Simulation summary

| crystal | symmetry | case | method | remark | calculated E_g [eV] | lab value |
|---|---|---|---|---|---|---|
| Fe₂CoMn₃ | P2/m | - | HSE12s | - | 0.0 | - |
| Hf₂CAs | P6₃/mmc | +1% biaxial strain parallel to (0001) | HISS | - | 0.0 | - |
| Ga2Al4N3P3 | Cm | +1% biaxial strain in the (100) plane | HSE06 | - | 1.1 | - |
| Hf₂Ni₂Zn₃ | C2/m | - | vdW-DF3-opt2 | - | 0.0 | - |
| La3HfN2 | I4/mmm | - | M06-SX | - | 0.0 | - |
| Sr2WTiO6 | C2/m | -2.4% uniaxial strain along [100] | HSE06 | - | 0.0 | - |
| Ta4CoRh | F-43m | - | r²SCAN | not the ground state; doubtful | 0.0 | - |
| NbCrP | P-62m | - | r²SCAN | - | 0.0 | - |
| As₄SO₇ | P1̄ | at 3 gigapascals | sX-LDA | - | 3.4 | - |
| NiAgCuAl | Pmmm | +3% (001) biaxial strain, out-of-plane dimension fixed | PBEsol | - | 0.0 | - |
| Hf2Ge | I4/mcm | +0.8% biaxial strain in the (110) plane | HISS+SOC | - | 0.0 | unstrained Hf2Ge (I4/mcm): band gap = 0 eV (metallic, no gap) |
| LiZn₂ScO₄ | I4̄2m | - | M05 | - | 5.5 | - |
| Ag₂CuAsSe₄ | C2 | - | HSE06 | - | 0.2 | - |
| MgCd₅Se₆ | P6̄2m | - | r²SCAN | - | 0.8 | - |
| TiSb3P | Pm | +1% uniaxial strain along [010] | r²SCAN | - | 0.0 | - |
| Fe₅Sn₂Si | Cmmm | - | AM05 | not the ground state | 0.0 | - |
| CuSn₂Sb₃ | Cc | - | PBEsol | - | 0.0 | - |
| hexaiodobenzene (periodobenzene) | - | -2.25% (001) biaxial strain, out-of-plane dimension fixed | HSE06+D3 | - | 2.1 | - |
| C3I3N3 | R-3c | at 1.5 GPa | r2SCAN+D3(BJ) | - | 2.7 | - |
| Ag₂CdGeS₃Te | Cm | - | optB88-vdW | - | 0.1 | - |
| face-centered cubic argon | - | at 1.5 gigapascals | vdW-DF-cx | - | 9.1 | Ar (fcc, Fm-3m) at ambient pressure: band gap = 14.2 eV |
| SrPbGeSe4 | Ama2 | +2.4% shear strain between [100] and [010] | HSE06 | - | 2.2 | - |
| LaAgAuGa₂ | P4/nmm | in the unit cell of LaRhAuGa₂ | HSE06 | - | 0.0 | - |
| Pd4ZnO8 | R-3m | - | PBEsol | - | 0.0 | - |